With r2SCAN, we obtain for Ge3La2Pt3Th (space group Amm2) a volume per atom of 22.7 Å3/atom.
With PBE, we obtain for Bi2Nb2Zn (space group Immm) a volume per atom of 22.1 Å3/atom.
With r²SCAN+rVV10, we obtain for PtTe (space group R-3m) a volume per atom of 23.8 Å3/atom. As measured, it has a volume of 22.65 Å³/atom (diffraction).
With r2SCAN, we obtain for Al3Bi2F17Na2 (space group C2/m) a volume per atom of 12.6 Å3/atom.
With r2SCAN, we obtain for La3Pd3GeP2 (space group P63/mmc) a volume per atom of 21.8 Å3/atom.
With r2SCAN, we obtain for CuBeGeO4 (space group Pccm) a volume per atom of 10.6 Å3/atom.
Calculations on Ca5CdSn3 (space group R-3m) with PBEsol yield a volume per atom of 29.6 Å3/atom.
Calculations on B3Lu2 (space group Cmcm) with r2SCAN yield a volume per atom of 12.9 Å3/atom.
Calculations on Co3HfNi2 (space group P6/mmm) with PBE yield a volume per atom of 12.8 Å3/atom.
Calculations on AuGe2LiY (space group I-4m2) with r2SCAN yield a volume per atom of 18.5 Å3/atom.
Calculations on SnSe (space group P4/nmm) with PBE yield a volume per atom of 29.6 Å3/atom. Experiment gives SnSe (Fm-3m) a volume of 27.27 Å³/atom (diffraction).
Calculations on BeCCaF2O3 (space group Pm) (spin-unpolarized) with r2SCAN yield a volume per atom of 11.4 Å3/atom.
With r2SCAN, we obtain for AgCl3Co2Se (space group P-4m2) a volume per atom of 23.2 Å3/atom.
Calculations on ScSe3Si (space group R-3) with r²SCAN+rVV10 yield a volume per atom of 24.3 Å3/atom.
Calculations on O3P2 (space group I213) with PBE yield a volume per atom of 25.7 Å3/atom. In experiments on O3P2 (P21/m), the volume is 16.60 Å³/atom (diffraction).
With HSE06, we obtain for InSe2Y (space group R-3m) a volume per atom of 28.6 Å3/atom.
With PBE, we obtain for CuK3O2 (space group P42/mnm) a volume per atom of 22.0 Å3/atom.
With r2SCAN, we obtain for NpRhIrGaSi (space group P4/nmm) a volume per atom of 17.4 Å3/atom.
With HSE06, we obtain for AgCuF6Tl2 (space group Fm-3m) a volume per atom of 16.1 Å3/atom.
With PBE, we obtain for La4O5Se (space group P-3m1) a volume per atom of 18.7 Å3/atom.
With r²SCAN+D4, we obtain for bismoclite (BiClO) a volume per atom of 18.7 Å3/atom. When it is measured, the volume is 18.52 Å³/atom (diffraction).
Calculations on Lu4Ni3O9 (space group C2/m) with r2SCAN yield a volume per atom of 11.4 Å3/atom.
With r²SCAN+rVV10, we obtain for MgNi6O7 (space group R-3) a volume per atom of 9.0 Å3/atom.
Calculations on Pd3Ga (space group Pnma) (no spin) with PBE yield a volume per atom of 15.2 Å3/atom.
Calculations on BrCaCl (space group F-43m) with PBE yield a volume per atom of 34.9 Å3/atom.
With HSE06, we obtain for Y2Ti2O5Se2 (space group I4/mmm) a volume per atom of 15.6 Å3/atom.
With PBE, we obtain for Co2Fe3La (space group P6/mmm) a volume per atom of 15.3 Å3/atom.
Calculations on B4Mn (space group Immm) with r2SCAN yield a volume per atom of 7.3 Å3/atom. In the lab, B4Mn (C2/m) shows a volume of 7.33 Å³/atom (diffraction).
With PBE, we obtain for Th7Ni3 (space group P63mc) a volume per atom of 26.1 Å3/atom. Measurements on Th7Ni3 (P63mc) find a volume of 26.23 Å³/atom (diffraction).
With r²SCAN+rVV10, we obtain for B3 BeS a volume per atom of 14.3 Å3/atom.
With r2SCAN, we obtain for ZrCu (space group P21/m) a volume per atom of 17.4 Å3/atom.
With r2SCAN, we obtain for GaRh3Sr2 (space group P63/mmc) a volume per atom of 19.3 Å3/atom.